Simulation summary

DFT-PBE run on CoNiAl2 (space group Cmcm), (001) surface, 4.1 Å film finished: N(E) within ~0.2 eV of EF = 0.787 states/eV per atom, largest atomic spin magnetic moment = 0.000 Bohr magnetons
DFT-PBE run on orthorhombic Ga₂AlB₂N₅ (space group Imm2), carbon at the nitrogen position (C(N)) (next to 2 B), 1/25 substitution finished: calculated maximum gap around the Fermi energy = 2.156 eV, calculated energy separation between the highest filled and lowest empty states = 0.517 eV
DFT-PBEsol run on monoclinic MgZnSi₂O₆ (space group C2/c) finished: static relative permittivity = 7.3
DFT-PBE run on pyrite-type IrO₂ (remark: doubtful) finished: N(E) within ~0.4 eV of EF = 0.607 states/eV per atom
non-SCC DFTB+LJ (tight binding) run on r-BN, freestanding sheet, layer count 4 finished: calculated minimum vertical band gap = 3.938 eV; vs lab value: BN (hexagonal (layered), P63/mmc): smallest direct gap = 6.42 eV (film, 300 K, photocurrent excitation spectroscopy)
PET-OMAD-S (machine-learned potential) run on Mg3P2 (space group P-3m1), (10-11) surface, 12.5 Å film finished: surface energy per unit area = 1.01 J m-2
DFT (LDA) run on monoclinic HfSn₂S₅Se (space group Cm), freestanding sheet, 1-layer-thick film (remark: doubtful: it includes the strain energy of another functional's geometry) finished: formation enthalpy = -0.81 eV/atom
DFT-PBE run on B3 AlP, neutral hydrogen in an interstitial position (Hᵢ), 54-atom host supercell, P-rich regime (remark: doubtful: it includes the strain energy of another functional's geometry) finished: defect formation enthalpy ΔHf = 1.90 eV
PBE0@PBE run on rock-salt SrS(1 1 0) surface, film thickness 10.7 Å finished: IP = 5.13 eV
PW91 run on 8H-ZnS (space group P63mc), Te substituting for S (site 3 of 4), 1 in 24 finished: calculated maximum gap around the Fermi energy = 1.614 eV, calculated energy separation between the highest filled and lowest empty states = 1.614 eV; vs lab value: undoped ZnS (8H, P63mc): band gap = 3.83 eV
r²SCAN+rVV10 run on hexagonal NbW₂SnS₈ (space group P-6m2), neutral tungsten monovacancy (V(W)), 36 atoms per supercell finished: avg. 1NN radial relaxation around the defect (+ outward, − inward) = 0.089 Å, largest displacement magnitude among host-lattice atoms = 0.323 Å
DFT-PBEsol run on diamond-cubic Ge, arsenic substitutional (As(Ge)), 1/32 substitution finished: N(E) within ~0.4 eV of EF = 0.186 states/eV per atom
DFT-PBE run on trigonal InGa₂PAs₂ (space group P3m1), silicon at the gallium position (Si(Ga)) (next to 1 As and 3 P), Si doping level: 12.5% finished: lattice parameter a = 4.119 Å, c-axis length = 10.08 Å, average distance from the dopant site to its 4 nearest neighbors = 2.392 Å, relative variation of the volume per atom = 0.127 %
DFT-PBEsol run on Pd, (001) film, about 10 Å thick, with Au for the outermost Pd finished: calculated Eg = 0.00 eV
PBE+D3(BJ) run on rhombohedral Al₂Te₃ (space group R3), magnesium at the aluminum position (Mg(Al)) (site 2 of 2), Mg doping level: 25% finished: lattice parameter a = 7.055 Å, c-axis length = 21.29 Å, average distance from the dopant site to its 4 nearest neighbors = 2.834 Å, relative variation of the volume per atom = -0.378 %
rSCAN run on monoclinic Hf₃CN₂ (space group P2/m), oxygen at the nitrogen position (O(N)) (site 1 of 3), 1/8 substitution (remark: doubtful: it includes the strain energy of another functional's geometry) finished: substitution energy = -1.23 eV
DFT-PBE run on tetragonal MoGeSi(1 1 0) surface (space group I4mm), film thickness 9.1 Å finished: N(E) within ~0.2 eV of EF = 0.516 states/eV per atom
DFT-PBE run on In3GaAl2P6 (space group P-4m2), neutral P vacancy (site 3 of 3), 24-atom cell finished: calculated energy separation between the highest filled and lowest empty states = 0.000 eV
HSE06@PBE run on monoclinic Ga₂Al₂P₃As(0 1 0) surface (space group Cm), film thickness 3.9 Å finished: calculated minimum vertical band gap = 2.909 eV
EAM (force field) run on hexagonal CoCu(11-20) surface (space group P-6m2), film thickness 7.5 Å finished: surface energy per unit area = 1.97 J m-2
rev-vdW-DF2 run on SnGeSe2 (space group Pmc21), sheet, 3 layers finished: cleaving energy = 0.56 J m-2
DFT-PBEsol run on tetragonal Y₄O₄Br₃Cl (space group I4mm) (remark: doubtful: it includes the strain energy of another functional's geometry) finished: energy relative to the composition-weighted average of YOCl and YOBr in their P4/nmm forms = 7.396 meV atom⁻¹
DFT (LDA) run on trigonal Ge₇Si (space group P3m1), neutral germanium monovacancy (V(Ge)) (site 2 of 7), 32-atom host supercell, Si-rich regime (remark: doubtful) finished: defect formation enthalpy ΔHf = 2.33 eV
DFT-r2SCAN run on orthorhombic ScS (space group Immm) finished: N(E) within ~0.4 eV of EF = 0.521 states/eV per atom
DFT-PBEsol run on tetragonal Ba₂TeS (space group P4/mmm) finished: orientationally averaged effective hole mass (harmonic average) = 0.379 m₀, ω_max(Γ) of the simulation cell = 135.1 cm⁻¹, energy relative to the composition-weighted average of BaS and BaTe in their Fm-3m forms = 89.55 meV atom⁻¹
DFT-r2SCAN run on rhombohedral InGaN₂(11-20) surface (space group R3m), film thickness 8.5 Å finished: calculated Eg = 0.83 eV; vs lab value: In0.5Ga0.5N (alloy, wurtzite, P63mc): band gap = 1.75 eV (film, 295 K, optical absorption)
RPBE run on hexagonal Ga₃PAs₂(10-10) surface (space group P6₃mc), film thickness 6.8 Å (remark: doubtful: it includes the strain energy of another functional's geometry) finished: surface energy per unit area = 0.42 J m-2
DFT-PBE run on SnGe3Si2N8 (space group R3m), neutral N vacancy (next to 3 Ge and 1 Sn), 28-atom cell, from the pure elements (remark: doubtful: it includes the strain energy of another functional's geometry) finished: defect formation enthalpy ΔHf = 1.22 eV
DFT-PBEsol run on tetragonal Pb₂SSe (space group P4/nmm) finished: calculated minimum vertical band gap = 0.156 eV; vs lab value: PbS0.5Se0.5 (alloy, Fm-3m): band gap = 0.33 eV (300 K)
DFT-r2SCAN run on trigonal Ge₃Si (space group P3m1), neutral germanium monovacancy (V(Ge)) (site 6 of 6), 32-atom host supercell, Ge-rich regime (remark: doubtful) finished: defect formation enthalpy ΔHf = 2.61 eV
DFT (LDA) run on tetragonal HfTiGe₂O₈ (space group I-4m2), antimony at the germanium position (Sb(Ge)) (site 1 of 2), 1/4 substitution (remark: doubtful) finished: total magnetic moment per cell = 0.108 Bohr magnetons, largest atomic spin magnetic moment = 0.019 Bohr magnetons
PBE+D3(BJ) run on 4H-PbI₂, indium at the lead position (In(Pb)), 1/8 substitution (remark: doubtful: the moment doesn't fit the electron count, so bands are partly filled on this k-mesh) finished: total magnetic moment per cell = 0.778 Bohr magnetons, largest atomic spin magnetic moment = 0.230 Bohr magnetons